{"formula": "InNi2Sn", "sg": "P4/mmm", "xc": "PBEsol", "Debye characteristic temperature from elastic data [K]": 255.1}
{"formula": "moganite (SiO2)", "sg": "C2/c", "case": "+1.5% biaxial strain in the (100) plane", "xc": "r2SCAN", "static dielectric constant": 4.3, "lab value": "unstrained SiO2 (amorphous, silica glass): static permittivity 3.8 (298 K)"}
{"formula": "ordered Hf1.5Ti0.5Rh", "sg": "P4mm", "xc": "PET-OMAD-S (machine-learned potential)", "bulk modulus [GPa]": 145}
{"formula": "Rb2Ga2SeTe3", "sg": "C2", "xc": "r2SCAN", "static dielectric constant": 10.2}
{"formula": "Cl", "sg": "P21/c", "case": "pressurized to 1.5 GPa", "xc": "r2SCAN+D3(BJ)", "average volume per atom [A^3/atom]": 24.3, "lab value": "Cl (Cmce) at ambient pressure: volume 27.53 Å³/atom (22 K, diffraction)"}
{"formula": "thortveitite-type In2Ge2O7", "xc": "MACE-MPA-0 (machine-learned potential)", "formation energy [eV atom⁻¹]": -1.79}
{"formula": "SrGa3Si", "sg": "I4mm", "xc": "HSE06", "remark": "without LO-TO splitting", "top zone-centre optical mode [1/cm]": 329}
{"formula": "Al2Se2ClBr", "sg": "Cm", "case": "constrained to the Al2Te2ClBr lattice", "xc": "rVV10", "remark": "without LO-TO splitting", "top zone-centre optical mode [1/cm]": 512}